{"compound": "hexagonal InGaS2", "space_group": "P-6m2", "method": "PBE+D3(BJ)", "V/N [A^3/atom]": 23.8}
{"compound": "TiSi5N8", "space_group": "F-43m", "method": "DFT-PBEsol", "V/N [A^3/atom]": 8.7}
{"compound": "orthorhombic TiWN2", "space_group": "Pmm2", "method": "BLYP", "V/N [A^3/atom]": 10.3}
{"compound": "orthorhombic Co2Te2O9", "space_group": "Fdd2", "method": "PBE+U", "V/N [A^3/atom]": 11.8}
{"compound": "tetragonal Ti2WAl9", "space_group": "P4/mmm", "method": "PET-OMat-S (machine-learned potential)", "V/N [A^3/atom]": 15.6}
{"compound": "HgAlW2O8", "space_group": "C2/c", "method": "DFT-PBEsol", "V/N [A^3/atom]": 11.5}
{"compound": "tetragonal Cd2HgSSe2", "space_group": "I-4m2", "method": "DFT-PBE", "V/N [A^3/atom]": 28.7}
{"compound": "CsHgBr3", "space_group": "Pm-3m", "measured": "volume 38.42 Å³/atom (diffraction)", "method": "LAK", "V/N [A^3/atom]": 36.6}
{"compound": "orthorhombic Cd3ZnTe2Se2", "space_group": "Amm2", "system": "-2.4% uniaxial strain along [001]", "method": "DFT (r2SCAN)", "V/N [A^3/atom]": 30.2}
{"compound": "Ba2ZrTiO6", "space_group": "P4/mmm", "system": "at 16 GPa", "method": "DFT-PBE", "V/N [A^3/atom]": 12.9}
{"compound": "SrAuBi", "space_group": "P63/mmc", "system": "+0.5% biaxial strain in the (10-10) plane", "measured": "unstrained SrAuBi (P63/mmc): volume 28.80 Å³/atom (diffraction)", "method": "SevenNet-l3i5 (machine-learned potential)", "V/N [A^3/atom]": 31.3}
{"compound": "rhombohedral Pb7S4Se3", "space_group": "R-3m", "method": "PET-OMat-S (machine-learned potential)", "V/N [A^3/atom]": 28.3}
{"compound": "cubic Ni2MnGa", "space_group": "Fm-3m", "system": "-0.5% biaxial strain in the (001) plane", "method": "DFT-PBE", "V/N [A^3/atom]": 12.3}
{"compound": "TiRuO4", "space_group": "Cmmm", "system": "-3% biaxial strain in the (100) plane", "method": "DFT-PBE", "V/N [A^3/atom]": 10.3}
{"compound": "monoclinic InGa3N2As2", "space_group": "Pm", "system": "+1.5% biaxial strain in the (001) plane", "method": "WC", "V/N [A^3/atom]": 18.1}
{"compound": "CoF2", "space_group": "P42/mnm", "system": "-0.8% biaxial strain in the (001) plane", "measured": "unstrained CoF2 (P42/mnm): volume 11.68 Å³/atom (diffraction)", "method": "DFT-PBEsol", "V/N [A^3/atom]": 11.2}